Calculations on MoReS$_{2}$Se$_{2}$ (P$\bar{6}$m2) ((0001) plane strained biaxially by +0.8%) with PBE+D3(BJ) yield a unit-cell edge length a of 3.178 Å, a cell length c of 12.46 Å, a density of 7.683 g/cm3, a mean distance to the closest neighbouring atom of 2.471 Å, a shortest Se–X distance (X in the first shell) of 2.534 Å and a longest Se bond length in the first coordination shell of 2.534 Å.
Calculations on ordered Si$_{0.5}$Ge$_{0.5}$O$_{2}$ (P1) with DFT (r2SCAN) yield a unit-cell edge length a of 4.984 Å, a cell length b of 7.197 Å, a cell length c of 7.260 Å, a density of 2.537 g/cm3, a mean distance to the closest neighbouring atom of 1.647 Å and a shortest Si–X distance (X in the first shell) of 1.607 Å.
Calculations on Cs$_{2}$AuInBr$_{6}$ (Fm$\bar{3}$m) with DFT-PBE yield a unit-cell edge length a of 11.17 Å, a density of 5.033 g/cm3, a mean distance to the closest neighbouring atom of 3.020 Å, a shortest Cs–X distance (X in the first shell) of 3.951 Å and a longest Cs bond length in the first coordination shell of 3.951 Å.
Calculations on Cu2CoSiS4 (I-42m) with DFT (r2SCAN) yield a unit-cell edge length a of 5.185 Å, a cell length c of 10.43 Å, a density of 4.054 g/cm3, a mean distance to the closest neighbouring atom of 2.203 Å, a shortest S–X distance (X in the first shell) of 2.155 Å and a longest S bond length in the first coordination shell of 2.301 Å. In the lab, it shows a = 5.269, c = 10.336 Å (295 K, powder XRD) and a density of 3.96 g/cm³ (tetragonal, calculated from X-ray cell).
Calculations on Ga2SeS (P-6m2) with PBE+D3(BJ) yield a unit-cell edge length a of 3.692 Å, a cell length c of 15.71 Å, a density of 4.486 g/cm3, a mean distance to the closest neighbouring atom of 2.416 Å, a shortest S–X distance (X in the first shell) of 2.380 Å and a longest S bond length in the first coordination shell of 2.380 Å.
Calculations on TiCrP (P$\bar{6}$2m) with DFT (r2SCAN) yield a unit-cell edge length a of 6.380 Å, a cell length c of 3.230 Å, a density of 5.724 g/cm3, a mean distance to the closest neighbouring atom of 2.396 Å, a shortest P–X distance (X in the first shell) of 2.288 Å and a longest P bond length in the first coordination shell of 2.525 Å. Experimentally, TiCrP (P-62m) has a = 6.4, c = 3.29 Å (diffraction).
Calculations on 1T-TiSe$_{2}$ ((0001) plane strained biaxially by +1%) with r2SCAN+D3(BJ) yield a unit-cell edge length a of 3.570 Å, a cell length c of 5.987 Å, a density of 5.171 g/cm3, a mean distance to the closest neighbouring atom of 2.554 Å, a shortest Ti–X distance (X in the first shell) of 2.554 Å and a longest Ti bond length in the first coordination shell of 2.554 Å. Experiment gives unstrained TiSe2 (P-3m1) a = 3.54 Å. Experiment gives unstrained TiSe2 (hexagonal, P-3m1) a density of 5.26 g/cm³.
Calculations on GeSi$_{2}$O$_{6}$ (C222) ((100) plane strained biaxially by +1.2%) with DFT (r2SCAN) yield a unit-cell edge length a of 5.058 Å, a cell length b of 9.124 Å, a cell length c of 5.717 Å, a density of 2.829 g/cm3, a mean distance to the closest neighbouring atom of 1.625 Å and a shortest O–X distance (X in the first shell) of 1.608 Å.
Calculations on PbBi$_{2}$Te$_{4}$ (I$\bar{4}$m2) with DFT-PBE yield a unit-cell edge length a of 6.387 Å, a cell length c of 12.77 Å, a density of 7.238 g/cm3, a mean distance to the closest neighbouring atom of 3.153 Å, a shortest Te–X distance (X in the first shell) of 3.121 Å and a longest Te bond length in the first coordination shell of 3.265 Å. In the lab, PbBi2Te4 (trigonal, R-3m) shows a density of 7.92 g/cm³.
Calculations on Ag$_{2}$CuSn (Pmm2) ((001) plane strained biaxially by -0.8%) with DFT-PBEsol yield a unit-cell edge length a of 4.558 Å, a cell length b of 5.852 Å, a cell length c of 5.020 Å, a density of 9.872 g/cm3, a mean distance to the closest neighbouring atom of 2.812 Å and a shortest Sn–X distance (X in the first shell) of 2.813 Å.
Calculations on Pt4GeV (P-6m2) (+2.4% biaxial strain in the (0001) plane) with DFT (r2SCAN) yield a unit-cell edge length a of 4.458 Å, a cell length c of 5.427 Å, a density of 16.07 g/cm3, a mean distance to the closest neighbouring atom of 2.601 Å, a shortest V–X distance (X in the first shell) of 2.574 Å and a longest V bond length in the first coordination shell of 2.896 Å.
With DFT-PBEsol, we obtain for LaRu$_{3}$Si$_{2}$ (P6/mmm) ((0001) plane strained biaxially by -1.6%) a unit-cell edge length a of 5.535 Å, a cell length c of 3.636 Å, a density of 8.576 g/cm3, a mean distance to the closest neighbouring atom of 2.550 Å, a shortest Ru–X distance (X in the first shell) of 2.420 Å and a longest Ru bond length in the first coordination shell of 2.420 Å. Experimentally, unstrained LaRu3Si2 (P6/mmm) has a = 5.676, c = 3.558 Å (powder XRD at room temperature).
With DFT-PBEsol, we obtain for AlVSe$_{4}$ (I$\bar{4}$) ((001) plane strained biaxially by -1.2%) a unit-cell edge length a of 5.388 Å, a cell length c of 10.23 Å, a density of 4.403 g/cm3, a mean distance to the closest neighbouring atom of 2.301 Å, a shortest Se–X distance (X in the first shell) of 2.280 Å and a longest Se bond length in the first coordination shell of 2.409 Å.
With DFT-PBEsol, we obtain for Li$_{4}$Fe$_{3}$CoO$_{8}$ (R$\bar{3}$m) a unit-cell edge length a of 5.767 Å, a cell length c of 14.40 Å, a density of 4.591 g/cm3, a mean distance to the closest neighbouring atom of 1.997 Å, a shortest Co–X distance (X in the first shell) of 1.935 Å and a longest Co bond length in the first coordination shell of 1.935 Å.
Calculations on CaCu5-type LaCo5 (P6/mmm) with DFT-PBEsol yield a unit-cell edge length a of 4.928 Å, a cell length c of 3.925 Å, a density of 8.721 g/cm3 and a mean distance to the closest neighbouring atom of 2.494 Å. Experiment gives it a = 5.109, c = 3.967 Å (293 K, time-of-flight neutron powder diffraction) and a density of 8.03 g/cm³ (approximate).
With DFT-PBEsol, we obtain for Cs$_{2}$Ni$_{3}$P$_{2}$I$_{2}$ (Fmm2) ((100) plane strained biaxially by -0.5%) a unit-cell edge length a of 6.325 Å, a cell length b of 14.86 Å, a cell length c of 10.82 Å, a density of 4.948 g/cm3, a mean distance to the closest neighbouring atom of 2.586 Å and a shortest Cs–X distance (X in the first shell) of 3.598 Å.